We ran MS2 on InAl3P3Sb (P3m1, no. 156) and found that its computed bandgap is 0.83 eV.

When 2H-NbS2 (P63/mmc) (+1.2% biaxial strain in the (0001) plane) is calculated with PBEsol+DMFT, the computed bandgap is 0.00 eV. Experimentally, unstrained NbS2 (P63/mmc) has a band gap of 0 eV (a metal, no gap).